With r2SCAN+rVV10, we obtain for chalcopyrite CaGeN₂ a calculated VBM–CBM gap of 3.33 eV.
Calculations on Sr₂MnO₄H in P2₁ with r2SCAN+rVV10 yield a magnetic moment per atom of 0.00 μB per atom.
Calculations on La₂ZnTiO₆ (lanthanum zinc titanate) in R3̄ with hybrid DFT (HSE06) yield a calculated smallest direct gap of 4.93 eV, a D_calc of 6.61 g cm⁻³ and a formation energy with respect to competing phases of 39 meV atom⁻¹. Experiment gives La2ZnTiO6 (P21/c) a band gap of 3.9 eV (powder, diffuse reflectance).
With DFT (r2SCAN), we obtain for MoHf₅Si₄ in P4/m a V/N of 17.2 Å³/atom.
With r2SCAN+U, we obtain for ReMn₃O₆ in P2₁/c a highest magnetic moment on any atom of 4.13 μB, a spontaneous magnetization of 0.00 T and a magnetic energy difference ΔE = E_other − EFM (lowest-energy other order) of -23 meV per magnetic atom. When it is measured, the ordered moment is 4.5 μB (for Mn, the largest, on the perovskite's A sites, at 10 K, by neutron diffraction, on a powder).
With DFT-PBE, we obtain for ZrCu₂Cs₂Te₄ in P4₂/mcm a D_calc of 5.26 g cm⁻³ and a cohesive energy (E_coh) of 3.47 eV atom⁻¹.
Calculations on AlInK₂Se₄ in I4̄ with DFT (r2SCAN) yield a magnetic moment per atom of 0.00 μB per atom.
With r2SCAN+D3, we obtain for LiI·6H₂O in R3̄ a D_calc of 2.02 g cm⁻³.